CoCO3 (R-3c), +3% uniaxial strain along [0001]; r²SCAN; mean atomic volume: 9 A^3/atom [measured: unstrained CoCO3 (R-3c): volume 9.37 Å³/atom (diffraction)]
Sr2HfTiO6 (Amm2), -0.8% biaxial strain in the (010) plane; SevenNet-0 (machine-learned potential); mean atomic volume: 13 A^3/atom
LiBaGaF<sub>6</sub> (P-31c), uniaxially strained by -0.5% along [0001]; GGA-PBE; mean atomic volume: 15 A^3/atom
rocksalt VO; r²SCAN (remark: not the ground state; doubtful); mean atomic volume: 10 A^3/atom [measured: volume 8.74 Å³/atom (diffraction)]
Sc<sub>2</sub>InGaO<sub>6</sub> (P-6m2); r²SCAN; mean atomic volume: 12 A^3/atom
Sr2HfZrO6 (Pmm2), at 6 GPa; PET-OMat-S (machine-learned potential); mean atomic volume: 14 A^3/atom
RbLaAl<sub>2</sub>Ge<sub>2</sub> (Pmm2); GGA-PBEsol; mean atomic volume: 26 A^3/atom
GeH (P4<sub>2</sub>/mmc); GGA-PBE; mean atomic volume: 12 A^3/atom